HSE06@PBE predicts that CsAuTe in Pmma (-3.6% biaxial strain in the (001) plane) has a theoretical E$_{g}$ of 1.4 eV.

GGA-PBE predicts that W in Fm$\bar{3}$m (remark: doubtful: the cell is unstable against strain in DFT) has a stiffness matrix element C11 of 60.57 GPa, a stiffness matrix element C12 of 396.7 GPa and a stiffness matrix element C44 of -145.5 GPa.

PW91 gives 1T-PtSe2 in P-3m1 a DOS near E$_{F}$ (about ±0.2 eV) of 0.236 states/eV per atom.

PBE+D3(BJ) gives NbTaTe4 in R3m (at 1.5 GPa) a volume of 25 Å³ per atom.

In the lab, unstrained La2O2Te (tetragonal, I4/mmm) shows a = 4.12, c = 13.1 Å. GGA-PBE gives La$_{2}$O$_{2}$Te in I4/mmm (+2% isotropic strain within the (001) plane) a unit-cell parameter a of 4.219 Å, a c-axis lattice parameter of 12.99 Å, a mass density of 6.281 g/cc, an average nearest-neighbour interatomic distance of 2.653 Å, a minimum distance from Te to its nearest neighbors of 3.644 Å and a maximum distance from Te to its first-shell neighbors of 4.405 Å.

GGA-PBEsol predicts that CdSiMoO6 in P312 (+2.4% uniaxial strain along [1-100]) has a ⟨ε$_{⊥}$⟩ of -0.876 %.

HSE06 hybrid DFT gives W$_{2}$S$_{3}$Se in P2/m a theoretical lowest direct band-gap energy E$_{dir}$ of 1.872 eV.

GGA-PBEsol predicts that Rb$_{2}$PbSnF$_{6}$ in P4/mmm (in the unit cell of Cs$_{2}$PbSnF$_{6}$) has an electron band mass of 0.43 m₀.

SevenNet-0 (machine-learned potential) predicts that GaSc2InN4 in P4/mmm has an E$_{form}$ of -0.9 eV atom⁻¹.

PBE+D3(BJ) gives Zn2SeTe in P3m1 (-3.6% uniaxial strain along [0001]) an orientationally averaged effective hole mass (harmonic average) of 0.281 m₀.

Measurements on WN (P-6m2) find a volume of 10.23 Å³/atom (diffraction). revPBE predicts that WC-type WN has a volume of 10 Å³ per atom.

Experiment gives unstrained Mo0.5W0.5S2 (alloy, 2H, P63/mmc) a smallest direct gap of 1.94 eV (80 K, reflectance spectroscopy). GFN1-xTB (tight binding) predicts that WMoS4 in P-6m2 (+3% biaxial strain in the (0001) plane, other dimensions held) (remark: doubtful: it relaxed to a cell whose proportions differ from the given one's by over 8%) has a theoretical lowest direct band-gap energy E$_{dir}$ of 0.796 eV.